{"formula": "TiW2", "sg": "P-3m1", "xc": "DFT-PBE", "volume [Å³ per atom]": 16.1}
{"formula": "diamond-cubic germanium", "xc": "DFT-PBEsol", "volume [Å³ per atom]": 22.8, "lab value": "volume 22.63 Å³/atom (298 K, diffraction)"}
{"formula": "LiZnN", "sg": "F-43m", "xc": "DFT (LDA)", "volume [Å³ per atom]": 9.2, "lab value": "volume 9.67 Å³/atom (diffraction)"}
{"formula": "platinum", "sg": "Fm-3m", "case": "under 10 GPa pressure", "xc": "DFT-r2SCAN", "volume [Å³ per atom]": 14.8, "lab value": "Pt (Fm-3m) at ambient pressure: volume 15.08 Å³/atom (diffraction)"}